DFT results

Calculations on the (11-20) surface of YAlN2 (space group P3m1) (8.6 Å film) with PBE0@PBE yield a theoretical minimum direct band gap of 3.552 eV.
With HSE06, we obtain for a (10-10)-oriented film of ZnSe (zinc selenide) (thickness ≈ 10 Å, O substituted for the outermost Se) a theoretical minimum direct band gap of 2.163 eV.
Calculations on the (0001) surface plane of β-tin nitride (space group P6₃/m, No. 176) (t_film = 5.2 Å) with HSE06@PBE yield a theoretical minimum direct band gap of 1.190 eV. Experimentally, bulk Sn3N4 (γ, spinel, Fd-3m) has a band gap of 1.6 eV (direct, approximate).
Calculations on the (001) surface plane of Hg (mercury) (space group Im-3m, No. 229) (t_film = 3.8 Å) with r²SCAN+D3(BJ) yield a theoretical minimum direct band gap of 2.726 eV.
Calculations on the (100) surface of Mg3SSeTe (space group Imm2) (6.4 Å film) with r2SCAN yield a theoretical minimum direct band gap of 2.683 eV.
With PBE0@PBE, we obtain for the (110) surface plane of SiO₂ (silica) (space group I-4, No. 82) (t_film = 12.5 Å) a theoretical minimum direct band gap of 6.396 eV. Measurements on bulk SiO2 (P42/mnm) find an optical gap of 8.75 eV (single crystal, 290 K, optical absorption threshold).
With HSE06@PBE, we obtain for Ca1 Na5 P3 Sr1 (space group I-4m2, No. 119) a theoretical minimum direct band gap of 1.443 eV.
Calculations on a 2D sheet of rhombohedral bismuth selenide (space group R-3m, No. 166) (layer count 2) with HSE06@PBE yield a theoretical minimum direct band gap of 1.001 eV. Experimentally, Bi2Se3 (tetradymite-type layered, R-3m) has an optical gap of 0.58 eV (few layers, film, 4 layers, optical absorption).
Calculations on a (10-10)-oriented film of GaAs (gallium arsenide) (thickness ≈ 10 Å, P substituted for the outermost As) with HSE06@PBE yield a theoretical minimum direct band gap of 1.946 eV.
Calculations on Cd2 Hg1 Se1 Te2 (space group I-4m2, No. 119) with HSEsol yield a theoretical minimum direct band gap of 0.534 eV.
With PBE0@PBE, we obtain for Bi1 S3 Sb1 (space group R3m, No. 160) a theoretical minimum direct band gap of 1.315 eV.
Calculations on the (110) surface plane of Ge1 O4 Si1 (space group C222₁, No. 20) (t_film = 14.9 Å) with PBE0@PBE yield a theoretical minimum direct band gap of 7.034 eV.
With SCAN, we obtain for the (110) surface of rock-salt SnSe (space group Fm-3m) (8.4 Å film) a theoretical minimum direct band gap of 0.900 eV. Experimentally, bulk SnSe (orthorhombic (GeS-type, Pnma)) has a smallest direct gap of 1.07 eV (single crystal, 20 K, photoreflectance).
With LDA, we obtain for the (010) surface of Nb2O5 (space group Pmmn) (6.4 Å film) a theoretical minimum direct band gap of 2.708 eV. Experimentally, bulk Nb2O5 (orthorhombic, Pbam) has a band gap of 3.5 eV.
With HSEsol, we obtain for the (100) surface plane of Bi1 Cu1 O1 Se1 (space group P4/nmm, No. 129) (t_film = 4.0 Å) a theoretical minimum direct band gap of 1.264 eV.
With PBE+D3, we obtain for a 2D sheet of I2 O6 Zn1 (space group P3, No. 143) (number of layers: 1) a theoretical minimum direct band gap of 3.573 eV.
With HSE06@PBE, we obtain for the (0001) surface plane of β-germanium nitride (space group P6₃/m, No. 176) (t_film = 4.7 Å) a theoretical minimum direct band gap of 1.372 eV.
Calculations on the (100) surface plane of SrI₂ (strontium iodide) (space group Pnma, No. 62) (t_film = 12.6 Å) with PBE yield a theoretical minimum direct band gap of 3.887 eV.
Calculations on the (010) surface plane of TlVO₃ (thallium metavanadate) (space group Pbcm, No. 57) (t_film = 21.9 Å) with r²SCANh yield a theoretical minimum direct band gap of 3.690 eV.
Calculations on r-BN (space group R3m) with non-SCC DFTB+LJ (tight binding) yield a theoretical minimum direct band gap of 3.948 eV. As measured, BN (hexagonal (layered), P63/mmc) has a smallest direct gap of 6.42 eV (film, 300 K, photocurrent excitation spectroscopy).
With HSE06@PBE, we obtain for the (10-10) surface plane of B4 magnesium oxide (t_film = 8.6 Å) a theoretical minimum direct band gap of 4.530 eV. In the lab, bulk MgO (rock salt, Fm-3m) shows a band gap of 7.7 eV.
With PBE0@PBE, we obtain for the (11-20) surface plane of NaNbO₃ (sodium niobate) (space group R3c, No. 161) (t_film = 5.4 Å) a theoretical minimum direct band gap of 6.001 eV. Experimentally, bulk NaNbO3 (Pbcm) has a smallest direct gap of 4.45 eV (295 K, spectroscopic ellipsometry).
With PBEsol, we obtain for the (100) surface of Li3SbO4 (space group I4/mmm) (8.3 Å film) a theoretical minimum direct band gap of 2.278 eV.
Calculations on Al1 N2 Sc1 (space group R3m, No. 160) with HSEsol yield a theoretical minimum direct band gap of 4.399 eV.
With HSE06@PBE, we obtain for the (100) surface plane of Ge1 Si4 Sn1 (space group Imm2, No. 44) (6.0 Å slab, dangling bonds saturated with H) a theoretical minimum direct band gap of 1.793 eV.
Calculations on the (11-20) surface plane of Al5 As3 P2 (space group R3m, No. 160) (t_film = 7.9 Å) with r2SCAN yield a theoretical minimum direct band gap of 1.761 eV.
With HSE06@PBE, we obtain for the (001) surface plane of Mg4 O5 Zn1 (space group Immm, No. 71) (t_film = 22.1 Å) a theoretical minimum direct band gap of 3.644 eV.
With HSE06, we obtain for the (110) surface of chalcopyrite CuAlS2 (space group I-42d) (9.4 Å film) a theoretical minimum direct band gap of 2.865 eV. In experiments on bulk CuAlS2 (chalcopyrite, I-42d), the band gap is 3.5 eV (direct).
With HSE06, we obtain for a (110)-oriented film of Ba1 Mg2 N2 (ca. 11 Å thick, in the ordered crystal's own setting, outermost Ba sites occupied by Sr) a theoretical minimum direct band gap of 0.485 eV.
With HSE06@PBE, we obtain for a 2D sheet of Janus SnSSe (layer count 2) a theoretical minimum direct band gap of 1.873 eV.
With r2SCAN, we obtain for the (10-10) surface plane of hexagonal cadmium telluride (t_film = 8.1 Å) a theoretical minimum direct band gap of 1.812 eV. When CdTe (wurtzite, P63mc) is measured, the band gap is 1.53 eV (nanostructure, micro-photoluminescence).
Calculations on the (001) surface plane of B1 magnesium sulfide (t_film = 10.4 Å) with PBE yield a theoretical minimum direct band gap of 3.313 eV.